Simulation summary

Si2GeSn (space group P2/m), +0.5% biaxial strain in the (010) plane by GFN1-xTB (tight binding) → energy difference ΔE with respect to the unstrained lattice 0.497 meV atom⁻¹, average in-plane stress (tensile positive) 0.645 GPa
V5S8 (space group C2/m), biaxially strained by +1.5% in the (100) plane by HSE06 → largest on-site spin moment 1.978 μ_B; vs measured: unstrained V5S8 (C2/m): ordered moment = 1.5 μB (for V, neutron diffraction)
α-UH2O4, biaxially strained by +1% in the (100) plane by PBEsol → static dielectric constant κ 11
Sc4Pt2PdNi (space group R-3m), at 4 gigapascals by PBEsol → average DOS within approximately ±0.2 eV of the Fermi level 0.666 states/eV per atom
CuIn5S4Se4 (space group P-42m) by PBEsol → V/N 25 Å^3/atom
Sc4PSeS2 (space group P2/m) by r²SCAN → a-axis length 6.481 Å, lattice parameter b 3.743 Å, unit cell dimension c 6.551 Å, ρ 3.920 g/cm3, mean nearest-neighbour distance 2.617 Å
ScRh4In3 (space group Pmmm) by PET-OMat-S (machine-learned potential) → Voigt–Reuss–Hill shear modulus 55.63 GPa, Young's modulus E in the Hill approximation 147.9 GPa, VRH Poisson's ratio 0.330, aggregate compressional wave velocity V_P 4.712 km/s, transverse acoustic velocity v_T in polycrystalline form 2.375 km/s, θ_D from the mean sound velocity 309.2 K
Ti4AuC2As (space group P-6m2) by SOGGA11 → average DOS within approximately ±0.2 eV of the Fermi level 0.752 states/eV per atom